compound & symmetry & case & method & remark & result & measured \\
\hline
Tl2Cu2HfSe4 & C2/m & (010) surface, 5.8 Å film & HISS+SOC & - & theoretical bandgap energy 1.85 eV & - \\
ZrV3C4 & R-3m & - & OFR2 & - & DOS within ~0.4 eV of E_F 0.487 states/eV per atom & - \\
Ni2CoSi3 & No. 11 & - & HSEsol & - & theoretical bandgap energy 0.00 eV & - \\
Ag4Ga3 & Cm & - & hybrid DFT (HSE06) & - & DOS within ~0.4 eV of E_F 0.256 states/eV per atom & - \\
(100) Mo13V2 surface & No. 2 & 10.2 Å thick layer & DFT (r2SCAN) & - & surface energy γ 3.36 J m-2 & - \\
(010) AgCaSb surface & No. 62 & 6.8 Å thick layer & DFT-LDA & - & EA 4.13 eV & - \\
SnGeO2 & No. 7 & - & hybrid DFT (HSE06) & doubtful: it includes the strain energy of another functional's geometry & enthalpy of mixing ΔH_mix from the Pca21 end members GeO and SnO -11.67 meV/atom & - \\
(110) Na3BrI2 surface & No. 139 & 12.6 Å thick layer & hybrid DFT (HSE06) & - & average nearest-neighbor distance 3.038 Å; slab thickness between the outermost nuclei 9.885 Å; shortest interatomic distance 2.926 Å & - \\
Pb4S3Te & No. 38 & neutral Pb-on-Te antisite defect, 32-site supercell, all Δμ = 0 relative to the elemental phases & DFT (PBEsol) & - & energy of formation 2.38 eV & - \\
(0001) AgIr2Mg6 surface & No. 164 & 8.5 Å thick layer & hybrid DFT (HSE06) & - & DOS within ~0.2 eV of E_F 0.246 states/eV per atom & - \\
(110) Al2Cu4TiSc surface & No. 141 & 4.3 Å thick layer & DFT (PBEsol) & - & surface energy γ 1.84 J m-2 & - \\
ZnGaInO4 & No. 160 & Li dopant on a Ga site, 1 in every 7 substituted & r2SCAN+rVV10 & - & net spin magnetization integrated over the cell 2 μ_B; largest local magnetic moment (spin contribution) 0.250 μ_B & - \\
TaLaO4 & No. 88 & - & DFT (r2SCAN) & - & cell volume per atom 14.1 Å3/atom & TaLaO4 (Cmc21): volume = 13.72 Å³/atom (diffraction) \\
(110) Al4CuCo2 surface & No. 139 & 9.8 Å thick layer & DFT (PBEsol) & - & work function Φ 4.57 eV & - \\
Ni2SeS3 & - & Te dopant on a Se site in a sheet, 1 in every 6 substituted & optB88-vdW & doubtful & EA 4.91 eV & - \\
Ni2HfSi2 & No. 139 & Sn dopant on a Si site, 1 in every 10 substituted & DFT-LDA & doubtful: it includes the strain energy of another functional's geometry & ΔE_sub 2.09 eV & - \\
Ni7PdFe4 & No. 2 & - & EAM (force field) & - & VRH shear modulus G 57.19 GPa; E_VRH 152.0 GPa; ν (Hill average) 0.329; polycrystalline longitudinal sound velocity 5.019 km/s; shear sound speed (polycrystalline) 2.535 km/s; Debye temperature from elastic constants 374.7 K & - \\
Ba6RhSb2 & P31m & neutral H interstitial, 27-atom cell & vdW-DF3-opt1 & - & DOS within ~0.4 eV of E_F 0.805 states/eV per atom & - \\
SnGaMg14 & No. 38 & neutral Mg interstitial, 32-site supercell, all Δμ = 0 relative to the elemental phases & DFT (PBEsol) & - & energy of formation 1.26 eV & - \\
IrRuO4 & No. 65 & neutral C in an interstitial position, 24-site supercell, all Δμ = 0 relative to the elemental phases & OFR2 & doubtful: it includes the strain energy of another functional's geometry & energy of formation 3.76 eV & - \\
Ga3P2As & No. 186 & neutral As vacancy defect, 36-atom supercell & MS2 & doubtful: the moment doesn't fit the electron count, so bands are partly filled on this k-mesh & net spin magnetization integrated over the cell 0.507 μ_B; largest local magnetic moment (spin contribution) 0.050 μ_B & - \\
Zn3MgSi2O8 & No. 44 & neutral Si-on-Zn antisite defect (4-fold site), 28-atom supercell & r2SCAN+rVV10 & - & theoretical largest spacing between adjacent energy levels near the Fermi level 1.437 eV; theoretical energy gap between occupied and unoccupied states 1.049 eV & - \\
CoSc4Sb & No. 15 & - & DFT (r2SCAN) & - & cell volume per atom 21.8 Å3/atom & - \\
Pd3Pb2Te2 & Pmmn & - & HISS & - & DOS within ~0.4 eV of E_F 0.231 states/eV per atom & - \\
Al5P2Sb3 & R3m & (11-20) surface, 6.2 Å film & hybrid DFT (HSE06) & - & EA 4.83 eV & - \\
Y8C3NS4 & R-3m & neutral C vacancy, 32-atom cell, from the pure elements & hybrid DFT (HSE06) & doubtful: it includes the strain energy of another functional's geometry & energy of formation 1.88 eV & - \\
(010) VCsO3 surface & No. 57 & 6.1 Å thick layer & TASK & - & EA 2.32 eV & - \\
(100) ZnRh2Y2 surface & No. 15 & 9.5 Å thick layer & PET-OMAD-S (machine-learned potential) & - & surface energy γ 1.34 J m-2 & - \\
Li2O & No. 136 & - & PET-OMAD-S (machine-learned potential) & - & cell volume per atom 9.3 Å3/atom & Li2O (Fm-3m): volume = 8.26 Å³/atom (diffraction) \\
Na2HOBr & P21/m & neutral Na vacancy (4-fold site), 30-atom cell & r2SCAN+D4 & doubtful: the moment doesn't fit the electron count, so bands are partly filled on this k-mesh & net spin magnetization integrated over the cell 0.669 μ_B; largest local magnetic moment (spin contribution) 0.120 μ_B & - \\
Sc2NbSi2 & P4/mbm & - & DFT (PBEsol) & - & lowest ω_opt(Γ) (< 0 if imaginary) 135.1 1/cm & - \\
ReTe2 & - & neutral Te vacancy defect (site 1 of 4) in a sheet, 36-atom supercell & DFT (PBEsol) & - & theoretical largest spacing between adjacent energy levels near the Fermi level 0.352 eV; theoretical energy gap between occupied and unoccupied states 0.352 eV & - \\